{"formula": "Sn2PtS5Se", "sg": "P3m1", "case": "+0.5% uniaxial strain along [0001]", "xc": "HSE06@PBE", "calculated E_gap [eV]": 1.15}
{"formula": "α-tin monosulfide", "case": "-3% equibiaxial strain in (100)", "xc": "LDA", "remark": "doubtful", "calculated E_gap [eV]": 0.00, "experiment": "unstrained SnS (alpha-SnS, orthorhombic Pnma): band gap = 1.05 eV"}
{"formula": "rhombohedral scandium aluminate", "sg": "R3c", "xc": "GW (G₀W₀@PBE)", "calculated E_gap [eV]": 7.32}
{"formula": "trigonal ordered AlSe0.5S0.5", "sg": "P-3m1", "xc": "r2SCAN+D3(BJ)", "calculated E_gap [eV]": 1.53}
{"formula": "orthorhombic Li8PbGeO8", "sg": "Amm2", "xc": "r²SCAN", "calculated E_gap [eV]": 2.37}
{"formula": "trigonal TiSi3C4", "sg": "P3m1", "case": "-1.5% uniaxial strain parallel to [11-20]", "xc": "GFN1-xTB (tight binding)", "calculated E_gap [eV]": 0.56}
{"formula": "rhombohedral ordered ZnS0.8Se0.2", "sg": "R3m", "xc": "LDA", "calculated E_gap [eV]": 1.44}
{"formula": "AlN", "sg": "F-43m", "case": "on the lattice of GaN", "xc": "PBE0", "calculated E_gap [eV]": 5.20, "experiment": "unstrained AlN (zincblende, F-43m): band gap = 5.4 eV (298 K)"}